Experimentally, unstrained SiC (F-43m) has a volume of 10.35 Å³/atom (diffraction). PW91 gives 3C-silicon carbide [F-43m, cubic] (ε_biax = +1% in the (001) plane) a mean atomic volume of 10.7 A^3/atom.
DFT-PBE predicts that YSc2Cr9 [R-3m] has a mean atomic volume of 14.8 A^3/atom.
SevenNet-l3i5 (machine-learned potential) predicts that Ga3BSb4 [R3m] has a mean atomic volume of 26.1 A^3/atom.
DFT (LDA) gives In2SbAs [P-4m2] (+3% biaxial strain in the (001) plane) a mean atomic volume of 31.4 A^3/atom.